{"compound": "NiPtCo", "space_group": "Imm2", "system": "under biaxial strain of +2% in the (001) plane, other dimensions fixed", "method": "EAM (force field)", "energy relative to the unstrained cell [meV/atom]": 12.63, "mean in-plane stress, positive in tension [GPa]": 8.065}
{"compound": "LiH2OCl", "space_group": "Cmcm", "system": "-0.75% biaxial strain parallel to (100)", "method": "PBE+D3", "calculated band gap [eV]": 5.42}
{"compound": "CoC2N2S2", "system": "sheet, +6% uniaxial strain in its plane, at right angles to a shortest lattice vector", "method": "DFT (r2SCAN)", "remark": "doubtful", "energy relative to the unstrained cell [meV/atom]": 24.20, "uniaxial stress, positive in tension [N/m]": 4.799}
{"compound": "Sn3GeSe8", "space_group": "P2/m", "system": "uniaxial strain ε = +1% along [100]", "method": "PBE+D3(BJ)", "energy relative to the unstrained cell [meV/atom]": 0.682, "uniaxial stress, positive in tension [GPa]": 0.902}
{"compound": "MnIn2O4", "space_group": "Fd-3m", "method": "DFT (LDA)", "remark": "doubtful: it includes the strain energy of another functional's geometry", "formation energy [eV/atom]": -1.72}
{"compound": "TaTi2C3", "space_group": "P-3m1", "method": "DFT-PBE", "remark": "doubtful: it includes the strain energy of another functional's geometry", "formation energy [eV/atom]": -0.88}
{"compound": "Hf2GeSiO8", "space_group": "I-4m2", "method": "DFT-PBE", "calculated band gap [eV]": 4.89}
{"compound": "Co3Ta", "space_group": "Pm-3m", "system": "cell parameters taken from TaRu3", "method": "MACE-MPA-0 (machine-learned potential)", "longitudinal speed of sound in a polycrystal [km/s]": 3.667, "transverse speed of sound in a polycrystal [km/s]": 2.256, "elastic Debye temperature [K]": 300.3}
{"compound": "Nb3CN2", "space_group": "C2/m", "method": "DFT (r2SCAN)", "density of states within about 0.4 eV of the Fermi level [states/eV per atom]": 0.354}
{"compound": "δ-tungsten mononitride", "system": "under 10 GPa pressure", "method": "DFT (r2SCAN)", "density of states within about 0.2 eV of the Fermi level [states/eV per atom]": 0.479, "mean Fermi velocity [10⁵ m/s]": 7.511}
{"compound": "ZnCd2Te3", "space_group": "Imm2", "system": "uniaxial strain ε = +0.75% along [001]", "method": "DFT-PBEsol", "energy relative to the unstrained cell [meV/atom]": 0.165, "uniaxial stress, positive in tension [GPa]": 0.225}
{"compound": "ZrHfGe2O8", "space_group": "Pmmm", "method": "r²SCAN0", "calculated smallest direct gap [eV]": 3.701}
{"compound": "CdMgPCl", "space_group": "Pmm2", "method": "DFT-PBE", "lowest optical phonon at the zone centre (negative if imaginary) [cm⁻¹]": 53.03}
{"compound": "Ni5Lu", "space_group": "P6/mmm", "system": "uniaxial strain ε = -1% along [1-100]", "method": "DFT-PBE", "density of states within about 0.2 eV of the Fermi level [states/eV per atom]": 1.019, "spin polarisation near the Fermi level [%]": -33.08, "largest spin moment on one atom [μB]": 0.371, "energy relative to the unstrained cell [meV/atom]": 0.801, "uniaxial stress, positive in tension [GPa]": -1.951}
{"compound": "VWO4", "space_group": "Cmmm", "method": "DFT-PBEsol", "density of states within about 0.2 eV of the Fermi level [states/eV per atom]": 0.499, "spin polarisation near the Fermi level [%]": 46.68, "largest spin moment on one atom [μB]": 1.572}
{"compound": "carborundum", "space_group": "P3m1", "method": "GFN1-xTB (tight binding)", "volume [Å³/atom]": 12.3, "observed": "SiC (R3m): volume = 10.33 Å³/atom (diffraction)"}
{"compound": "Cd3YSi2", "space_group": "P6/mmm", "method": "DFT-PBEsol", "volume [Å³/atom]": 20.9}
{"compound": "In6GaTe6Se", "space_group": "R3m", "system": "+2% biaxial strain in the (0001) plane, other dimensions held", "method": "DFT-PBEsol", "remark": "doubtful", "energy relative to the unstrained cell [meV/atom]": 7.157}
{"compound": "GeBiGa3Te7", "space_group": "P3m1", "method": "DFT (LDA)", "volume [Å³/atom]": 26.8}
{"compound": "LaTaO4", "space_group": "P2/c", "method": "r²SCAN+rVV10", "electron effective mass [m_e]": 1.58}
{"compound": "SnHfO4", "space_group": "P-421m", "method": "DFT (r2SCAN)", "formation energy [eV/atom]": -2.87}
{"compound": "IrNiCl6", "space_group": "C2", "system": "uniaxial strain ε = -4.5% along [100]", "method": "PBE+D3(BJ)", "magnetic moment [μB/atom]": 0.13}
{"compound": "Cu5Ca", "space_group": "F-43m", "system": "cell parameters taken from CaAu5", "method": "DFT-PBEsol", "remark": "doubtful: the k-mesh, or the interpolation on it, may be too coarse", "density of states at the Fermi level [states/eV per atom]": 0.483}
{"compound": "CsMgI3", "space_group": "P63/mmc", "method": "DFT (LDA)", "hole mass (harmonic mean over directions) [m_e]": 0.960}